1. Ni2SbTe2 (P6_3/mmc): rev-vdW-DF2 mean atomic volume 20.9 A^3/atom; vs experimental value: volume 20.75 Å³/atom (diffraction)
2. Mo2W2S5Se3 (Cm): PBE+D3(BJ) mean atomic volume 18.3 A^3/atom
3. Cs2Ca2Br5Cl (I4/mmm): DFT (PBE) mean atomic volume 37.4 A^3/atom
4. Ge (germanium): DFT (PBEsol) mean atomic volume 23.0 A^3/atom; vs experimental value: volume 22.64 Å³/atom (298 K, diffraction)
5. TaGe2 (P6222): DFT (PBEsol) mean atomic volume 15.8 A^3/atom; vs experimental value: volume 15.79 Å³/atom (diffraction)
6. In4Ga4AsP7 (Pm): PET-OMAD-S+D3(BJ) (machine-learned potential) mean atomic volume 22.3 A^3/atom
7. RbH2ZnOI3 (Cc): DFT (PBEsol) mean atomic volume 28.5 A^3/atom
8. TiSi (Cmmm): MACE-MPA-0 (machine-learned potential) mean atomic volume 14.4 A^3/atom
9. Mo (molybdenum): r2SCAN+D3(BJ)-ATM mean atomic volume 15.5 A^3/atom; vs experimental value: volume 15.57 Å³/atom (diffraction)
10. NiPdSi2 (Pmm2): MACE-MPA-0 (machine-learned potential) mean atomic volume 12.9 A^3/atom
11. Li (metallic lithium) (Fm-3m): DFT-LDA mean atomic volume 19.1 A^3/atom; vs experimental value: volume 21.35 Å³/atom (diffraction)
12. LiOsO3 (R-3c): SevenNet-0 (machine-learned potential) mean atomic volume 10.2 A^3/atom
13. ordered In0.4Ga0.6As (C2): DFT (PBEsol) mean atomic volume 24.7 A^3/atom
14. SnCSi6 (Pm): GFN1-xTB (tight binding) mean atomic volume 20.0 A^3/atom
15. cotunnite-type barium dihydride: MACE-MPA-0 (machine-learned potential) mean atomic volume 18.3 A^3/atom; vs experimental value: volume 18.54 Å³/atom (diffraction)
16. Fe (elemental iron) (Fm-3m): DFT (PBE) (remark: doubtful) mean atomic volume 10.4 A^3/atom; vs experimental value: volume 11.58 Å³/atom (diffraction)
17. Heusler MnCo2Si (Fm-3m): DFT-LDA mean atomic volume 10.4 A^3/atom; vs experimental value: volume 11.09 Å³/atom (diffraction)
18. Cu3Au-type PtNi3: DFT (PBE) mean atomic volume 12.2 A^3/atom
19. ordered Ta0.5Nb0.5N (C2): DFT (PBE) mean atomic volume 11.5 A^3/atom
20. ordered Sn0.25Si0.75 (P-4m2): DFT-LDA mean atomic volume 22.8 A^3/atom
21. w-BN (P63mc): DFT (PBE) mean atomic volume 6.0 A^3/atom; vs experimental value: BN (F-43m): volume 5.91 Å³/atom (diffraction)
22. InPd3Au (Cm): SevenNet-l3i5 (machine-learned potential) mean atomic volume 17.2 A^3/atom
23. Ta2WVGe2Si6 (I4mm): MACE-MPA-0 (machine-learned potential) mean atomic volume 14.3 A^3/atom
24. Ta8CoNi3 (P422): DFT (PBE) mean atomic volume 15.7 A^3/atom
25. ordered Sn0.05Ge0.05Si0.9 (Cm): GFN1-xTB (tight binding) mean atomic volume 22.5 A^3/atom
26. BaCaNb2O6 (P4/mmm): SevenNet-0 (machine-learned potential) mean atomic volume 13.8 A^3/atom
27. CsCl-type CoSi (Pm-3m): DFT (PBE) mean atomic volume 10.8 A^3/atom
28. NaLaO2 (sodium lanthanum oxide) (R-3m): MACE-MPA-0 (machine-learned potential) mean atomic volume 16.6 A^3/atom
29. Cs2NaScF6 (Fm-3m): SevenNet-l3i5+D3(BJ) (machine-learned potential) mean atomic volume 17.5 A^3/atom
30. CuAl2 (Pmmm): DFT (PBEsol) mean atomic volume 14.3 A^3/atom; vs experimental value: CuAl2 (I4/mcm): volume 14.96 Å³/atom (diffraction)
31. TiSe (titanium(II) selenide) (P6_3/mmc): PET-OMat-S (machine-learned potential) mean atomic volume 17.2 A^3/atom; vs experimental value: volume 17.06 Å³/atom (diffraction)
32. TaHgS2 (R-3m): PET-MAD-S 1.6 (machine-learned potential) mean atomic volume 22.7 A^3/atom